PBE+D3(BJ) gives a (010)-oriented Zn₃SSeTe surface (space group #8) (4.1 Å thick) an ionisation energy of 5.8 eV.
PBE gives a (11-20)-oriented MgZnO₂ surface (space group #156) (9.9 Å thick) an ionisation energy of 5.8 eV.
r²SCAN gives a (100)-oriented surface of rutile (titania) (9.2 Å thick) an ionisation energy of 8.1 eV. Measurements on TiO2 (P42/mnm) find an ionisation energy of 7.67 eV (single crystal, (110) face, UPS work function plus XPS valence-band edge).
PBE gives a (101)-oriented TlSe-type thallium indium telluride surface (10.7 Å thick) an ionisation energy of 4.5 eV.
PBE predicts that a (100)-oriented Pb₅S₃Se₂ surface (space group #44) (8.6 Å thick) has an ionisation energy of 4.7 eV.
LAK gives a (110)-oriented surface of MgV₂O₆ (magnesium metavanadate) (space group #12) (6.5 Å thick) an ionisation energy of 7.9 eV.
HSE06@PBE predicts that a (010)-oriented Ge₅STe₄ surface (space group #8) (4.2 Å thick) has an ionisation energy of 5.0 eV.
r2SCAN+rVV10 gives a two-dimensional crystal of 4H-tin(IV) sulfide (4-layer) an ionisation energy of 6.9 eV. Experiment gives SnS2 (P-3m1) an ionisation energy of 6.44 eV (single crystal, 300 K, slight surface contamination, possible band bending, XPS).